B2NP in P-6m2 by LDA -> volume 11.5 Å3/atom
TaZrSi2 in P4/mmm by GGA-PBEsol -> volume 17.7 Å3/atom
WHfN2 in P-6m2, +2.4% uniaxial deformation along [0001] by GGA-PBEsol -> volume 11.0 Å3/atom
Cd4S2SeTe in Cm, -2% equibiaxial strain in (001) by r²SCAN -> volume 28.1 Å3/atom
Ag2Pt3Ru5 in Cmmm by CHGNet 0.3.0 (machine-learned potential) -> volume 15.3 Å3/atom
CrWO6 in Pmm2 by GGA-PBEsol -> volume 13.3 Å3/atom
HfGe2SiO8 in Pm, +1.6% equibiaxial strain in (001) by SevenNet-0 (machine-learned potential) -> volume 10.1 Å3/atom
Fe3Co5 in Pmm2, -0.8% biaxial strain in the (010) plane by GGA-PBEsol (remark: doubtful) -> volume 10.0 Å3/atom
PdCoSi4 in R-3m by GGA-PBEsol -> volume 14.0 Å3/atom
AlSc2N3 in C2/m, C2/m-type order, 39% pairs of dissimilar atoms by GGA-PBEsol -> volume 10.3 Å3/atom
Al2GaAs3 in Cm, Cm-type order, 44% pairs of dissimilar atoms by r²SCAN -> volume 22.8 Å3/atom
AlInO3 in R3m by LDA -> volume 10.6 Å3/atom
Co3Ti3Ge2Si in P-6, +1% equibiaxial strain in (0001) by r²SCAN -> volume 13.4 Å3/atom
CdCsIBr2 in P4/mmm by GGA-PBE -> volume 38.4 Å3/atom
vanadium pentoxide in I4/mmm by PET-OMAD-S (machine-learned potential) -> volume 15.2 Å3/atom [experiment: V2O5 (Pmmn): volume 12.91 Å³/atom (diffraction)]
NbWGeSi3 in Amm2 by PET-OMat-S (machine-learned potential) -> volume 14.6 Å3/atom
zinc silicon nitride in P3m1 by GGA-PBEsol -> volume 10.5 Å3/atom
SnSi4CGe4 in Cm, -0.8% equibiaxial strain in (001) by GGA-PBEsol -> volume 19.4 Å3/atom
CdMgS2 in R3m, -3% equibiaxial strain in (10-10) by GGA-PBEsol -> volume 23.0 Å3/atom
antifluorite copper(I) sulfide by GGA-PBE -> volume 14.6 Å3/atom [experiment: Cu2S (P43212): volume 15.02 Å³/atom (diffraction)]
cadmium chloride in R-3m by LDA -> volume 23.2 Å3/atom [experiment: volume 24.94 Å³/atom (diffraction)]
GeSi3O8 in Cmmm by PET-OMAD-S+D3(BJ) (machine-learned potential) -> volume 8.1 Å3/atom
TiHfSi4 in Amm2, -0.5% equibiaxial strain in (010) by GGA-PBE -> volume 15.3 Å3/atom
C5Si7 in P3m1, at a pressure of 4.5 GPa by PET-OMAD-S (machine-learned potential) -> volume 11.3 Å3/atom
MoWSSe3 in Cm by PET-OMat-S+D3(BJ) (machine-learned potential) -> volume 19.3 Å3/atom
hafnium oxide in Pbca by GGA-PBE -> volume 11.7 Å3/atom [experiment: volume 11.04 Å³/atom (diffraction)]
Ga2Pt2TiSr in Imm2, at a pressure of 2 GPa by GGA-PBE -> volume 19.6 Å3/atom
GaCo2O4 in I41/amd by PBE+U -> volume 10.5 Å3/atom
Ba2TiPbO6 in P4/mmm by r²SCAN -> volume 14.2 Å3/atom
ZnCdSe2 in P-4m2 by LDA -> volume 24.7 Å3/atom
6H-zinc sulfide, -1.5% uniaxial deformation along [0001] by PET-OMAD-S (machine-learned potential) -> volume 19.1 Å3/atom [experiment: unstrained ZnS (8-layer polytype, P63mc): volume 19.71 Å³/atom (diffraction)]
InGaN2 in P-4m2 by GGA-PBEsol -> volume 13.3 Å3/atom